First-principles data

| crystal | space group | functional | calculated band gap [eV] | observed |
|---|---|---|---|---|
| zinc blende magnesium telluride | - | HSE06 | 3.3 | band gap 3.67 eV (2 K) |
| KAg2F7 | C2 | r2SCAN | 1.5 | - |
| Rb2KInCl6 | Fm-3m | HSE06 | 5.2 | - |
| Ba2InSbO6 | Fm-3m | r2SCAN | 1.7 | - |
| KTaWO6 | No. 146 | r2SCAN | 3.0 | - |
| Ti5Sn2S12 | No. 10 | HSE06 | 0.8 | - |
| NeSrTa2O6 | No. 123 | HSE06 | 3.6 | - |
| lithium hexafluorosilicate | No. 162 | r2SCAN | 9.8 | - |
| SnIF | No. 62 | r2SCAN+rVV10 | 2.0 | - |
| Li4Mg3V2N6 | No. 12 | HSE06 | 1.9 | - |
| LuBiO3 | No. 156 | HSE06 | 3.2 | - |
| Rb4PtCrSe4 | No. 4 | PBE | 1.0 | - |